First-principles data

Ba2YbSeO6 (Fm-3m) by DFT (r2SCAN) → ΔE$_{f}$ -2.41 eV atom⁻¹
SiSeS (P2$_{1}$/c, #14) by r²SCAN+rVV10 → band gap pressure coefficient -178 meV/GPa, calculated slope of E$_{g}$ versus the natural logarithm of volume 2.69 eV, calculated V(∂E$_{g}$^dir/∂V) 3.00 eV, bulk modulus (K) 15.1 GPa
orthorhombic perovskite NaOsO$_{3}$ by hybrid DFT (HSE06) → calculated lowest direct bandgap 1.76 eV; vs observed: band gap 0.1 eV (extrapolated to 0 K, by optical conductivity)
CuRhIrS4 (Imma) by hybrid DFT (HSE06) → calculated band-gap energy 0.00 eV
CoSn4 (P4/mmm) by DFT (r2SCAN) → total DOS at the Fermi energy calculated with SOC 0.40 per eV per atom
Ag9In2Sn (P4/mmm) by DFT (r2SCAN) → cell volume per atom 18.5 Å³/atom
Na$_{15}$SnGe$_{8}$P (Cmcm, #63) by DFT (r2SCAN) → Sn 5s PDOS per atom integrated over occupied states 1.7, occupied Sn 5s band center relative to the valence band maximum -6.46 eV, Sn 5p PDOS per atom integrated over occupied states 4.0, occupied Sn 5p band center relative to the valence band maximum -0.96 eV, Ge 4s PDOS per atom integrated over occupied states 1.6, occupied Ge 4s band center relative to the valence band maximum -8.20 eV
Ba$_{4}$AsPO (Cmcm, #63) by r²SCAN+rVV10 → E$_{hull}$ 8 meV atom⁻¹, crystal binding energy relative to isolated atoms 4.38 eV atom⁻¹, ρ$_{calc}$ 4.99 g/cm^3
SrMg$_{2}$Cu$_{9}$ (P6$_{3}$/mmc, #194) by DFT (r2SCAN) → average partial charge on strontium by Bader partitioning 1.31 e, average partial charge on magnesium by Bader partitioning 1.54 e, average partial charge on copper by Bader partitioning -0.49 e
La$_{5}$Mg$_{4}$Zn$_{4}$ (I4/m, #87) by DFT (r2SCAN) → EFG V$_{zz}$ (Mg) 0.48 ×10²¹ V/m², η$_{Q}$(Mg) 0.46, magnitude of e²qQ/h at the Mg site 2.31 MHz, highest Mg NQR frequency 0.667 MHz, EFG V$_{zz}$ (Zn) 3.00 ×10²¹ V/m², η$_{Q}$(Zn) 0.70
Nb$_{3}$PSe$_{3}$ (P6$_{3}$/m, #176) by hybrid DFT (HSE06) → calculated band-gap energy 0.00 eV
PtSbSe (P3m1, #156) by DFT (r2SCAN) → calculated band-gap energy 0.00 eV
NiPtZnIn (F$\bar{4}$3m, #216) by DFT (r2SCAN) → In 5s PDOS per atom integrated over occupied states 1.3, In 5s-band center vs. E$_{F}$ (occupied states) -7.02 eV, In 5p PDOS per atom integrated over occupied states 2.7, In 5p-band center vs. E$_{F}$ (occupied states) -4.22 eV
Rb$_{2}$TlSbCl$_{6}$ (P2$_{1}$/c, #14) by r²SCAN+rVV10 → E$_{hull}$ 25 meV atom⁻¹, crystal binding energy relative to isolated atoms 3.09 eV atom⁻¹, ρ$_{calc}$ 3.65 g/cm^3, ΔH$_{f}$ (incl. SOC) -1.597 eV atom⁻¹
Sc$_{3}$IrAg$_{2}$ (Cmmm, #65) by DFT (r2SCAN) → CIELAB lightness 70, a* value 6, CIELAB b* 13, C* value in CIELAB color space 15
AgNbO$_{3}$ (R$\bar{3}$, #148) by DFT (r2SCAN) → Ag 4d PDOS per atom integrated over occupied states 9.9, occupied Ag 4d band center relative to the valence band maximum -1.31 eV, Nb 4d PDOS per atom integrated over occupied states 2.5, occupied Nb 4d band center relative to the valence band maximum -4.50 eV, O 2p PDOS per atom integrated over occupied states 4.9, occupied O 2p band center relative to the valence band maximum -3.33 eV
Ba$_{3}$CaIrO$_{6}$ (R$\bar{3}$c, #167) by DFT (r2SCAN) → magnitude of e²qQ/h at the Ca site 5.88 MHz, highest Ca NQR frequency 1.26 MHz, EFG V$_{zz}$ (O) 9.56 ×10²¹ V/m², η$_{Q}$(O) 0.06, magnitude of e²qQ/h at the O site 5.92 MHz, highest O NQR frequency 1.77 MHz
RhSnS$_{3}$ (P2$_{1}$/m, #11) by r²SCAN+rVV10 → interband imaginary permittivity ε″ at 3 eV 12, interband imaginary permittivity ε″ at 5 eV 7.6
Tl$_{2}$TcI$_{4}$Cl$_{2}$ (C2/m, #12) by r²SCAN+rVV10 → cell volume per atom 32.9 Å³/atom
Sc$_{2}$CoCu (Fm$\bar{3}$m, #225) by DFT (r2SCAN) → average partial charge on scandium by Bader partitioning 1.46 e, average partial charge on cobalt by Bader partitioning -1.50 e, average partial charge on copper by Bader partitioning -1.42 e
Sc$_{2}$ZrSnB (P4/mmm, #123) by DFT (r2SCAN) → average partial charge on scandium by Bader partitioning 1.50 e, average partial charge on zirconium by Bader partitioning 1.35 e, average partial charge on tin by Bader partitioning -1.95 e, average partial charge on boron by Bader partitioning -2.39 e
Ag$_{2}$Pd$_{2}$RhO$_{6}$ (C2/m, #12) by DFT (r2SCAN) → Ag 4d PDOS per atom integrated over occupied states 9.7, Ag 4d-band center vs. E$_{F}$ (occupied states) -3.92 eV, Pd 4d PDOS per atom integrated over occupied states 8.1, Pd 4d-band center vs. E$_{F}$ (occupied states) -4.40 eV, Rh 4d PDOS per atom integrated over occupied states 7.2, Rh 4d-band center vs. E$_{F}$ (occupied states) -3.03 eV
Th$_{9}$PaO$_{20}$ (P$\bar{1}$, #2) by r²SCAN shifted to the HSE06 gap → RI (long-wavelength limit) 2.06, ε$_{∞}$ 4.22, RI at 589 nm 2.12, long-wavelength birefringence 0.028, birefringence (λ = 589 nm) 0.056, direct absorption onset at α = 1 μm⁻¹ 2.37 eV
Cr(Se$_{2}$O$_{5}$)(HSeO$_{3}$) (Pnma, #62) by hybrid DFT (HSE06) → calculated lowest direct bandgap 4.64 eV